DFT-r2SCAN gives InSc₂ZnN (P4/mmm) (remark: without LO-TO splitting) a top zone-centre optical mode of 379 cm-1. spline MEAM (force field) predicts that omega-phase Ti (-1.2% uniaxial strain parallel to [1-100]) has a cell volume per atom of 17.2 Å^3/atom. When unstrained Ti (P63/mmc) is measured, the volume is 17.66 Å³/atom (diffraction).